formula & symmetry & case & theory & remark & result & lab value \\
\hline
trigonal GeSi$_{5}$ & No. 156 & -2.25% biaxial (0001) strain at constant perpendicular cell length & DFT (LDA) & - & E(ε) − E(0) 15.92 meV atom⁻¹; mean in-plane stress σ$_{∥}$ (positive = tensile) -5.874 GPa & - \\
Zr2N2Se & P63/mmc & - & DFT-r2SCAN & - & softest optical mode frequency at q = 0 (negative if unstable) 71.63 1/cm & - \\
monoclinic NiCoZr$_{2}$ & No. 11 & - & MACE-MPA-0 (machine-learned potential) & - & softest optical mode frequency at q = 0 (negative if unstable) 71.74 1/cm & - \\
cubic Mg$_{3}$PCl$_{3}$ & No. 221 & - & DFT-HSE06 & - & calculated minimum direct band gap 3.328 eV & - \\
rhombohedral IrO$_{3}$ & No. 167 & - & DFT (LDA) & - & density of states N(E) averaged over approximately E$_{F}$ ± 0.4 eV 0.559 states/eV per atom & - \\
trigonal Al$_{2}$InPAs$_{2}$ & No. 156 & uniaxial strain ε = +1% along [0001] & DFT-PBEsol & - & atomic volume 24 A^3/atom & - \\
trigonal CdLuCsBr$_{6}$ & No. 149 & - & DFT-PBEsol & - & elastic stiffness coefficient c$_{33}$ 12.98 GPa; elastic stiffness coefficient c$_{44}$ 4.97 GPa; isotropic Poisson ratio (VRH) 0.340; polycrystalline longitudinal sound velocity 2.126 km/s; polycrystalline shear wave velocity 1.047 km/s; θ$_{D}$ from elastic constants 103.2 K & - \\
rhombohedral ZnPt$_{3}$CaSr & No. 160 & uniaxial strain ε = -1.5% along [1$\bar{1}$00] & BEEF-vdW & - & atomic volume 20 A^3/atom & - \\
monoclinic ordered PbS$_{0.5}$Se$_{0.5}$ & No. 12 & (001) in-plane biaxial strain of -1% & DFT-r2SCAN & - & a-axis length 14.11 Å; b 4.253 Å; lattice constant c 7.504 Å; mass density 7.880 g/cm³; ⟨d$_{NN}$⟩ 3.003 Å; minimum first-shell distance around S 2.979 Å & - \\
CaMg2Pt2 & I4/mmm & on the lattice of CaMg2Au2 & DFT-PBEsol & - & density of states N(E) averaged over approximately E$_{F}$ ± 0.2 eV 0.369 states/eV per atom; polarization-averaged intraband plasma energy 5.120 eV; ω$_{p}$ (basal plane) 4.136 eV; Drude plasma frequency for light polarized along c 6.665 eV; direction-averaged ρλ 15.19 10⁻¹⁶ Ω m²; resistivity–mean free path product in the basal plane 22.80 10⁻¹⁶ Ω m² & - \\
SnSi3O8 & Pmmm & - & DFT-r2SCAN & - & hole effective mass m$_{h}$* harmonically averaged over directions 1.395 m_0; Voigt–Reuss–Hill shear modulus 167.8 GPa; Young's modulus E in the Hill approximation 419.1 GPa; isotropic Poisson ratio (VRH) 0.249; polycrystalline longitudinal sound velocity 9.880 km/s & - \\
10H-ZnS & No. 186 & (11$\bar{2}$0) in-plane biaxial strain of +0.75% & MACE-MPA-0 (machine-learned potential) & - & atomic volume 20 A^3/atom & unstrained ZnS (10-layer polytype, P63mc): volume = 19.76 Å³/atom (diffraction) \\
cubic ZnCu$_{4}$Sc & No. 216 & - & OFR2 & - & ΔH$_{f}$ -0.2 eV/atom & - \\
CrV2ScN & P4/mmm & - & DFT (LDA) & - & calculated bandgap energy 0.0 eV & - \\
SrCaMgPSb & Cmc21 & - & DFT-HSE06 & - & θ$_{D}$ from elastic constants 300.6 K & - \\
cubic AlMn & No. 221 & - & DFT-PBEsol & - & density of states N(E) averaged over approximately E$_{F}$ ± 0.2 eV 1.065 states/eV per atom; average Fermi velocity 2.594 10⁵ m/s; electron spin polarization in an energy window around E$_{F}$ -83.55 %; maximum local spin moment 1.835 Bohr magnetons & AlMn (τ, P4/mmm): ordered moment = 1.94 μB (for Mn) \\
CaYNi2 & P4/mmm & - & SG4 & without LO-TO splitting & ω$_{max}$(Γ) 218 1/cm & - \\
trigonal AlGa$_{2}$P$_{2}$As & No. 164 & - & PBEsol+SOC & - & density of states N(E) averaged over approximately E$_{F}$ ± 0.2 eV 0.424 states/eV per atom & - \\
monoclinic CdTlFBr$_{2}$ & No. 11 & (001) in-plane biaxial strain of -0.5% & DFT-HSE06 & - & calculated minimum direct band gap 4.264 eV & - \\
rhombohedral MgPb$_{4}$Se$_{2}$Te$_{3}$ & No. 160 & - & DFT-PBEsol & - & softest optical mode frequency at q = 0 (negative if unstable) 32.91 1/cm & - \\
rock-salt HfN & No. 225 & uniaxial strain ε = -0.8% along [111] & DFT (LDA) & - & density of states N(E) averaged over approximately E$_{F}$ ± 0.2 eV 0.285 states/eV per atom; average Fermi velocity 11.35 10⁵ m/s; E(ε) − E(0) 0.724 meV atom⁻¹; uniaxial stress (+ tensile, − compressive) -2.687 GPa & - \\
tetragonal AlZr$_{2}$Sc & No. 123 & - & BEEF-vdW & - & elastic stiffness coefficient c$_{13}$ 68.55 GPa; elastic stiffness coefficient c$_{33}$ 115.2 GPa; elastic stiffness coefficient c$_{44}$ 56.36 GPa; isotropic Poisson ratio (VRH) 0.308; polycrystalline longitudinal sound velocity 5.252 km/s; polycrystalline shear wave velocity 2.767 km/s & - \\
LiBa2AgP2 & P-6m2 & - & DFT-PBEsol & - & bulk modulus B 51 GPa & - \\
B1 GaN & - & uniaxial strain ε = +1% along [001] & sX-LDA & - & calculated bandgap energy 1.5 eV & unstrained GaN (phase not stated): band gap = 3.5 eV (direct, at low temperature) \\
Sn2SiGeSe6 & R3 & - & DFT (LDA) & - & atomic volume 24 A^3/atom & - \\
rhombohedral AlInO$_{3}$ & No. 160 & at p = 12 GPa & DFT-r2SCAN & - & calculated minimum direct band gap 3.552 eV & - \\
trigonal Al$_{4}$Ga$_{3}$ScN$_{8}$ & No. 156 & - & DD-PBE0 & - & calculated minimum direct band gap 4.624 eV & - \\
rhombohedral Ti$_{2}$BTe & No. 166 & - & DFT-r2SCAN & - & mass density 5.961 g/cm³; ⟨d$_{NN}$⟩ 2.427 Å; a-axis length 3.449 Å; lattice constant c 18.99 Å; mean distance between the titanium site and the 3 closest atoms 2.284 Å & - \\
rhombohedral Ir$_{2}$Nb$_{3}$Ti$_{3}$ & No. 155 & - & DFT-r2SCAN & - & a-axis length 7.161 Å; lattice constant c 8.782 Å; mass density 10.30 g/cm³; ⟨d$_{NN}$⟩ 2.604 Å & - \\
rhombohedral Zn$_{3}$CaSe$_{3}$Te & No. 160 & - & DFT-PBEsol & - & calculated minimum direct band gap 0.692 eV & - \\
trigonal Ru$_{2}$BaO$_{6}$ & No. 162 & fixed CaRu$_{2}$O$_{6}$ cell & BLYP & - & calculated bandgap energy 0.0 eV & - \\
orthorhombic YTeBr & No. 59 & +2% biaxial (001) strain at constant perpendicular cell length & rVV10 & - & softest optical mode frequency at q = 0 (negative if unstable) 47.31 1/cm & - \\